Simulation summary

crystal & symmetry & case & theory & remark & result & expt. \\
\hline
ScInN2 & R-3m & at 6 GPa & HSEsol & - & calculated bandgap energy 3.1 eV & - \\
cubic BaZrO$_{3}$ & Pm$\bar{3}$m & (111) in-plane biaxial strain of +2% & optB88-vdW & - & volume 16 Å3/atom & unstrained BaZrO3 (Pm-3m): volume = 14.73 Å³/atom (diffraction) \\
WSe$_{3}$ & P$\bar{4}$2$_{1}$m & - & DFT (PBE) & - & E$_{f}$ 0.0 eV atom⁻¹ & - \\
B11 TiCu & - & [110] axis strained uniaxially by +0.75% & DFT (r2SCAN) & - & volume 14 Å3/atom & unstrained TiCu (P4/nmm): volume = 14.22 Å³/atom (diffraction) \\
BiRuSc$_{2}$O$_{6}$ & R3 & - & DFT (PBE) & - & volume 13 Å3/atom & - \\
CdHgZn$_{2}$Te$_{4}$ & I$\bar{4}$ & - & HSE06@PBE & - & calculated bandgap energy 1.3 eV & - \\
SnPbHf$_{2}$O$_{6}$ & Amm2 & (010) in-plane biaxial strain of +2% & DFT (r2SCAN) & doubtful & strain energy 8.063 meV per atom & - \\
calcite (CaCO$_{3}$) & - & (0001) in-plane biaxial strain of -0.8% & DFT (PBE) & - & harmonic mean of the directional hole effective masses 2.442 m_e & - \\
Hf2VWSi4 & Pmmm & - & DFT (PBE) & - & volume 16 Å3/atom & - \\
10H-ZnS & - & (10$\bar{1}$0) in-plane biaxial strain of +1.5% & DFT (PBE) & - & unit cell dimension c 31.93 Å; ρ 3.934 g/cc; mean nearest-neighbour distance 2.363 Å; minimum distance from Zn to its nearest neighbors 2.362 Å; maximum first-shell Zn–neighbour separation r$_{max}$ 2.384 Å; out-of-plane strain ε$_{⊥}$ for the (10$\bar{1}$0) orientation -1.157 % & unstrained ZnS (hexagonal, P63mc): density = 4.09 g/cm³; unstrained ZnS (wurtzite 10H, P63mc): a = 3.824, c = 31.2 Å \\
MoWSSe$_{3}$ & P3m1 & - & PBE+D3(BJ) & - & E$_{f}$ -0.7 eV atom⁻¹ & - \\
Al$_{2}$BN$_{3}$ & P6$_{3}$mc & at a pressure of 8 GPa & GLLB-SC & - & calculated direct band gap 7.084 eV & - \\
CuAl & Pm$\bar{3}$m & same cell size and shape as NiAl & PET-MAD-S 1.6 (machine-learned potential) & - & compression modulus 186 GPa & - \\
Na$_{3}$As & Fm$\bar{3}$m & [110] axis strained uniaxially by -1% & DFT (PBEsol) & - & calculated direct band gap 0.223 eV & - \\
CoCu & P$\bar{6}$m2 & (10$\bar{1}$0) in-plane biaxial strain of +0.75% & DFT (LDA) & - & D(E) averaged from about 0.2 eV below to about 0.2 eV above E$_{F}$ 1.175 states/eV per atom; average v$_{F}$ 2.781 10⁵ m/s; spin polarization P close to the Fermi level -64.70 %; largest local magnetic moment (spin contribution) 1.416 μB; strain energy 1.142 meV per atom; avg. in-plane stress (+ = tension) 2.448 GPa & - \\
MgSnAs$_{2}$ & P3m1 & - & PBEsol+D3 & - & volume 27 Å3/atom & - \\
Si2GeN4 & P21/m & - & GFN1-xTB (tight binding) & - & effective mass of electrons 0.98 m_e & - \\
Pd$_{8}$PI & P$\bar{4}$ & - & DFT (PBEsol) & doubtful: it includes the strain energy of another functional's geometry & E$_{f}$ -0.2 eV atom⁻¹ & - \\
Fe5ZnO8 & Cm & - & PBE+U & - & net magnetic moment μ 1.0 μB/atom & Zn0.5Fe2.5O4 (alloy, spinel, Fd-3m): saturation moment per atom = 0.829 μB \\
HfZrC$_{2}$ & R$\bar{3}$m & - & DFT (PBEsol) & - & a-axis length 3.280 Å; unit cell dimension c 16.07 Å; ρ 9.778 g/cc; mean nearest-neighbour distance 2.314 Å; minimum distance from C to its nearest neighbors 2.308 Å; maximum first-shell C–neighbour separation r$_{max}$ 2.330 Å & - \\
HfTi$_{3}$O$_{8}$ & C2/m & ε = +1.5% along [001], all other strain components zero & PET-OMat-S+D3(BJ) (machine-learned potential) & - & strain energy 2.118 meV per atom; applied uniaxial stress (σ > 0 for tension) 4.100 GPa & - \\
CdMg$_{3}$Te$_{4}$ & Amm2 & - & DFT (PBEsol) & - & ρ 4.103 g/cc; mean nearest-neighbour distance 2.778 Å; a-axis length 4.630 Å; lattice parameter b 11.00 Å; unit cell dimension c 11.06 Å; mean bond length between the Te site and its 4 nearest neighbours 2.798 Å & - \\
Hf2ZrTiO8 & I-42m & +2% uniaxial strain along [110], other dimensions held & DFT (r2SCAN) & - & harmonic mean of the directional hole effective masses 1.733 m_e; strain energy 3.381 meV per atom; applied uniaxial stress (σ > 0 for tension) 5.552 GPa & - \\
WMoTe$_{4}$ & Pmma & [001] axis strained uniaxially by +1% & rVV10 & - & lowest zone-center optical phonon frequency (negative if imaginary) 21.53 cm⁻¹ & - \\
Zr$_{3}$O & P6$_{3}$22 & (10$\bar{1}$0) in-plane biaxial strain of +1.5% & MACE-MPA-0 (machine-learned potential) & - & volume 19 Å3/atom & unstrained Zr3O (R-3c): volume = 17.83 Å³/atom (diffraction) \\
GeSi5N8 & Pm & +2% biaxial strain in the (001) plane, other dimensions held & HSE06@PBE & - & calculated bandgap energy 5.2 eV & - \\
BaVGe3O9 & P-6c2 & - & PBE+U & - & net magnetic moment μ 0.0 μB/atom & - \\
SnSiO$_{4}$ & F$\bar{4}$3m & - & DFT (PBEsol) & - & volume 22 Å3/atom & - \\
rocksalt MgS & - & +5.4% shear deformation between [001] and [110] & DFT (r2SCAN) & - & static relative permittivity 15 & unstrained MgS (rock salt, Fm-3m): static permittivity = 11 \\
Co$_{3}$NiSi$_{8}$ & Pm$\bar{3}$m & - & vdW-DF-C09 & - & volume 13 Å3/atom & - \\
YScInN$_{3}$ & P3m1 & - & DFT (PBEsol) & doubtful & harmonic mean of the directional hole effective masses 0.412 m_e & - \\
L12 MnNi$_{3}$ & Pm$\bar{3}$m & - & RPBE & - & net magnetic moment μ 1.2 μB/atom & saturation moment per atom = 1.02 μB (atomically ordered) \\